Formula  Space group  Functional  Result  experimental value
monoclinic MgRb₂GeBr₆  #14  HSE  calculated smallest direct band-gap energy E_g,dir 4.00 eV  -
trigonal Be₂CaSb₂  #164  r²SCAN+rVV10  average volume per atom 21.9 Å^3/atom  -
CsZnH3  Immm  r²SCAN+rVV10  volumetric mass density 3.17 g/cm3; decomposition energy (negative if stable) 21 meV per atom; crystal binding energy relative to isolated atoms 2.13 eV/atom  -
hexagonal Ga₃Mn₂Th  #191  r²SCAN  largest site-resolved magnetic moment 3.43 μB; magnetisation μ_0M 0.72 T; magnitude of the spin polarization at the Fermi level 51 %; energy by which FM order is favored over the best competing order 32.3 meV per magnetic atom  -
monoclinic TaSb₂  #12  PBEsol, quasi-harmonic to first order  linear thermal expansivity α averaged from 300 K to 1000 K using the PBEsol functional 7.9 ppm/°C; direction-averaged linear CTE at room temperature from PBEsol 7.7 ppm/°C; GGA-PBEsol mean Grüneisen coefficient at room temperature 1.41  -
monoclinic Ga₂Zn₂Ca₃  #12  r²SCAN+rVV10  formation energy per atom -0.43 eV/atom  -
tetragonal Ir₈RhNi  #83  r²SCAN  volumetric mass density 20.37 g/cm3; decomposition energy (negative if stable) 19 meV per atom; crystal binding energy relative to isolated atoms 6.70 eV/atom; total density of states (TDOS) at E_F 1.09 per eV per atom  -
W3Be2B2  Imm2  r²SCAN  volumetric mass density 13.86 g/cm3; decomposition energy (negative if stable) 19 meV per atom; crystal binding energy relative to isolated atoms 6.61 eV/atom; total density of states (TDOS) at E_F 0.25 per eV per atom  -
hexagonal NbNaS₂  #194  r²SCAN+rVV10  m*_DOS,e 2.10 m_e; minimum directional electron effective mass 0.45 m_e; m*_e along the heaviest axis 0.78 m_e; energy separation to the next conduction band at the CBM 0.77 eV; m*_DOS,h 0.66 m_e; m_h* along the lightest direction 0.51 m_e  -
trigonal Bi₃Pt₂Rh  #156  r²SCAN+D4  volumetric mass density 13.23 g/cm3; decomposition energy (negative if stable) 210 meV per atom; total density of states (TDOS) at E_F 0.45 per eV per atom  -
rhombohedral VCuO₃  #161  r²SCAN, of the electrons alone, at long wavelengths  optical index n 4.179; refractive index anisotropy (Δn) 1.562  -
hexagonal Zr₂HfSc  #187  GGA-PBEsol  ρ(300 K) for 8 nm × 8 nm wire 77.1 uOhm cm  -
cubic TiS2  Fd-3m  r²SCAN  volumetric mass density 3.15 g/cm3; decomposition energy (negative if stable) 17 meV per atom; crystal binding energy relative to isolated atoms 5.01 eV/atom; total density of states (TDOS) at E_F 0.03 per eV per atom  TiS2 (CdI2 type, P-3m1): density 3.242 g/cm³ (single crystal, measured density), cohesive energy 326.2 kcal/mol
trigonal AuNa₂C₆  #164  GGA-PBE  average volume per atom 15.5 Å^3/atom  -
trigonal Ti₃CuN₂  #164  a learned potential, which relaxed it where DFT didn't  relaxed volume (MLIP only) 11.38 Å^3/atom; formation energy E_f from a purely MLIP-based relaxation -1.197 eV/atom; ΔE_hull from MLFF-only structural relaxation 87 meV per atom  -
Li2PbSiO4  I-42m  r²SCAN, of the electrons alone, at long wavelengths  optical index n 2.013; refractive index anisotropy (Δn) 0.021  -
rhombohedral ThCa₂Sb₂I₂  #166  r²SCAN+rVV10  formation energy per atom -1.47 eV/atom  -
pilsenite (Bi₄Te₃)  -  optB86b-vdW  average volume per atom 34.5 Å^3/atom  volume 34.22 Å³/atom (diffraction)
alpha-MoSi₂  #139  r²SCAN+rVV10  volumetric mass density 6.33 g/cm3; decomposition energy (negative if stable) -158 meV per atom; crystal binding energy relative to isolated atoms 5.71 eV/atom; total density of states (TDOS) at E_F 0.07 per eV per atom  density 6.3 g/cm³ (tetragonal C11, directly measured)
trigonal Ga₃IrLi₂  #164  linear response in PBEsol  electron-phonon coupling constant λ 0.90  -
orthorhombic Ag₂Ba  #74  GGA-PBEsol  average volume per atom 26.7 Å^3/atom  volume 27.99 Å³/atom (293 K, diffraction)
tetragonal IrRb₃O₄  #139  r²SCAN  calculated band-gap energy 0.34 eV  -
orthorhombic Nb₂O₃BrCl₃  #33  r²SCAN  volumetric mass density 3.11 g/cm3; decomposition energy (negative if stable) 11 meV per atom; crystal binding energy relative to isolated atoms 5.06 eV/atom  -
NaCdSb  Pnma  r²SCAN+rVV10  average volume per atom 26.4 Å^3/atom  -